Computed values

[r2SCAN] C13SiSn2 (P3m1): cell volume per atom = 9.1 Å3/atom
[PET-OMat-S (machine-learned potential)] Cr2N5Nb2Ta (Imm2), under an applied pressure of 5 GPa: cell volume per atom = 10.0 Å3/atom
[PBEsol] NiCu9 (Cm), -3% uniaxial strain along [001]: cell volume per atom = 11.2 Å3/atom
[AM05] stannite-type Cu2HgSe4Sn, +1% biaxial strain parallel to (001): cell volume per atom = 25.2 Å3/atom [measured: unstrained Cu2HgSe4Sn (I-42m): volume 24.25 Å³/atom (diffraction)]
[optPBE-vdW] AlFeReRu (F-43m): cell volume per atom = 13.6 Å3/atom
[PBEsol] AlGaNi2Sn (Cm): cell volume per atom = 14.8 Å3/atom
[r2SCAN+rVV10] C2PbSi (Pmm2): cell volume per atom = 15.7 Å3/atom
[r2SCAN] Cd5Be3S7Te (Cm), -1% uniaxial strain along [010]: cell volume per atom = 21.6 Å3/atom
[r2SCAN+rVV10] Sb2SSe2 (C2/m), at 0.5 GPa: cell volume per atom = 26.7 Å3/atom
[r2SCAN] TiRh4ZnCdAl (P4mm): cell volume per atom = 14.3 Å3/atom
[EAM (force field)] Co3Fe5NiPd (Cm), uniaxial strain ∥ [010]: -0.75%: cell volume per atom = 11.7 Å3/atom
[rVV10] F7PSn (P-1): cell volume per atom = 12.6 Å3/atom
[r2SCAN] CuAg3Au3In5 (P3m1): cell volume per atom = 21.7 Å3/atom
[PBEsol] B2GaLuO6 (R-3), +1.5% biaxial strain parallel to (0001): cell volume per atom = 10.0 Å3/atom
[EAM (force field)] Co3FeNi3 (Cm): cell volume per atom = 11.1 Å3/atom
[PET-OMat-S (machine-learned potential)] CoPd3 (P4/nmm): cell volume per atom = 14.3 Å3/atom